First-principles data

| Crystal | Space group | Case | Theory | Remark | Result | measured |
|---|---|---|---|---|---|---|
| skutterudite IrAs3 | - | - | MS2 | - | formation energy -0.46 eV/atom | - |
| pyrite-type RuS2 | Pa-3 | - | MACE-MPA-0 (a learned potential that was trained on PBE), at its own relaxed structure and not DFT's | - | volume 15.3 Å³/atom | volume = 14.72 Å³/atom (diffraction) |
| rock salt ScN | - | - | HSE06 hybrid DFT | - | calculated least direct gap 2.00 eV | smallest direct gap = 2.1 eV (rock-salt) |
| Rb3Nb2AsSe11 | Cc | - | DFT-LDA | - | volume 26.8 Å³/atom | volume = 29.12 Å³/atom (diffraction) |
| CaC2-type BaC2 | - | - | HSE06 hybrid DFT | - | formation energy 0.03 eV/atom | formation enthalpy = -18 kcal/mol, or -0.26 eV/atom (298 K) |
| LaNiO2 | P4/mmm | - | PBE0 | - | bulk modulus 157 GPa | - |
| scheelite-type PbWO4 | I41/a | at the r²SCAN equilibrium geometry | G₀W₀@PBE | - | calculated least direct gap 5.00 eV | band gap = 3.9 eV (scheelite) |
| hexagonal La2O3 | - | - | vdW-DF-cx | - | bulk modulus 123 GPa | bulk modulus = 113 GPa (powder, high-pressure equation of state) |
| MgTe2O5 | Pbcn | - | HSE06 hybrid DFT | of the electrons alone, at long wavelengths | refractive index 1.97; birefringence 0.107 | - |
| orthorhombic CaSiN2 | - | - | rVV10 | - | lattice constant a 5.165 Å; lattice constant b 10.278 Å; lattice constant c 14.915 Å | a = 5.123, b = 10.207, c = 14.823 Å (150 K, diffraction, on the paper's own axes) |
| Cs2HgSn3Se8 | P212121 | - | vdW-DF3-opt2 | - | lattice constant a 7.958 Å; lattice constant b 12.511 Å; lattice constant c 18.544 Å | a = 7.92, b = 12.666, c = 18.538 Å (293 K, diffraction, on the paper's own axes) |
| layered perovskite Sr2TiO4 | - | - | PBE+D3 | of the electrons alone, at long wavelengths | refractive index 2.23; birefringence 0.0677 | - |
| tetragonal BaTiO3 | P4mm | - | vdW-DF2 | - | calculated least direct gap 2.35 eV | smallest direct gap = 3.05 eV (tetragonal, single crystal, 298 K, from k^2 extrapolation, optical absorption edge) |
| RuO2 | Pa-3 | - | vdW-DF2 | - | elastic constant C33 403 GPa; elastic constant C44 140 GPa; elastic constant C66 140 GPa | C44 = 144 GPa (Brillouin scattering) |
| C14 YOs2 | P63/mmc | - | LAK | - | spin moment of Os 0.54 μB | - |
| NaCl-type LiH | - | - | r2SCAN+D3 | - | bulk modulus 38 GPa | bulk modulus = 31.5 GPa (single crystal, 298 K, 7Li isotope, adiabatic) |
| Cs2HgCl4 | Pnma | - | optB88-vdW | - | volume 34.9 Å³/atom | volume = 35.76 Å³/atom (295 K, diffraction) |
| NdPO4 | P21/c | - | DFT (PBEsol) | - | bulk modulus 124 GPa | bulk modulus = 127 GPa (polycrystal) |
| zinc-blende AlAs | F-43m | - | HSEsol | - | volume 22.6 Å³/atom | volume = 22.67 Å³/atom (diffraction) |
| calcite-type FeBO3 | R-3c | - | B3LYP | without LO-TO splitting | highest zone-center phonon frequency 1214 cm-1 | - |
| GdB6 | Pm-3m | - | DFT (PBE) | - | spin moment of Gd 6.78 μB | ordered moment = 6.9 μB (for Gd, neutron diffraction) |
| rock salt SrS | Fm-3m | - | r2SCAN meta-GGA | - | lattice constant a 6.043 Å | a = 6.02 Å |
| Bi3O4Cl | C2/c | - | r2SCAN+rVV10 | - | cohesive energy 3.95 eV per atom | - |
| Tl2O3 | Ia-3 | - | HSE06 hybrid DFT | - | formation energy -0.58 eV/atom | formation enthalpy = -411 kJ/mol (cubic, 298 K) |
| hexagonal ZnS | - | - | r2SCAN+D4 | - | bulk modulus 80 GPa | bulk modulus = 76.4 GPa (single crystal) |
| AlB2-type HfB2 | P6/mmm | - | B3LYP | - | isotropic shear modulus 240 GPa; isotropic Young's modulus 544 GPa; isotropic Poisson's ratio 0.134; elastic constant C11 600 GPa; elastic constant C12 68.6 GPa; elastic constant C13 115 GPa | shear modulus = 236 GPa (hexagonal, average shear modulus), Young's modulus = 500 GPa (298 K), Poisson's ratio = 0.12 (polycrystal) |
| siderite (FeCO3) | - | - | HSE06, Reuss's bound, as under hydrostatic pressure | - | bulk modulus 113 GPa | bulk modulus = 117 GPa (calcite structure, powder, 300 K, high-pressure XRD) |
| CdI2-type MnI2 | - | - | vdW-DF3-opt2 | - | lattice constant a 4.087 Å; lattice constant c 6.712 Å | a = 4.146 Å (hexagonal) |
| yttrium aluminum garnet (Y3Al5O12) | - | - | B3LYP | - | isotropic shear modulus 111 GPa; isotropic Young's modulus 277 GPa; isotropic Poisson's ratio 0.241; elastic constant C11 321 GPa; elastic constant C12 107 GPa; elastic constant C13 107 GPa | shear modulus = 115.7 GPa (ceramic), Young's modulus = 300 GPa (ceramic), Poisson's ratio = 0.25 (single crystal, 295 K, from measured single-crystal elastic constants), C11 = 334 GPa (295 K), C12 = 111 GPa (single crystal) |
| B2 FeAl | - | - | MACE-MPA-0 (a learned potential that was trained on PBE), at its own relaxed structure and not DFT's | - | volume 11.7 Å³/atom | volume = 12.32 Å³/atom (diffraction) |
| BaMn2P2 | I4/mmm | - | optB86b-vdW | - | net magnetic moment 0.57 μB/atom | - |
| orthorhombic perovskite ScAlO3 | - | - | vdW-DF3-opt2 | - | volume 9.3 Å³/atom | volume = 9.30 Å³/atom (283 K, diffraction) |